In the lab, SrO2 (I4/mmm) shows a highest zone-centre phonon of 865 cm⁻¹ (powder, Raman). Within r2SCAN meta-GGA, strontium dioxide (SrO2) [Immm, No. 71] (remark: without LO-TO splitting) is found to have a top zone-centre optical mode of 882 cm-1.